First-principles data

- Cs<sub>2</sub>Rb<sub>2</sub>HgSb<sub>2</sub> in R-3m: r2SCAN volume 53.0 Å³/atom
- Sb<sub>6</sub>TeSe<sub>3</sub> in Pm, (100) in-plane biaxial strain of +3.6%: r2SCAN volume 31.2 Å³/atom
- Au3InBi in P3m1: PBEsol volume 22.4 Å³/atom
- CsBrCl<sub>2</sub> in P6<sub>3</sub>/mmc: PBEsol volume 49.2 Å³/atom
- BeZn<sub>3</sub>TeS<sub>3</sub> in Imm2, Cm ordering, 42% unlike pairs: PET-MAD-S 1.6 (machine-learned potential) volume 20.3 Å³/atom
- Sc<sub>2</sub>CuInO<sub>5</sub> in P3m1, pressure: 6 GPa: MS1 volume 11.8 Å³/atom
- Br in Immm: rev-vdW-DF2 volume 29.9 Å³/atom; vs experiment: Br (Cmce): volume 33.99 Å³/atom (250 K, diffraction)
- Pd2SbTe3 in P-3m1: rev-vdW-DF2 volume 25.6 Å³/atom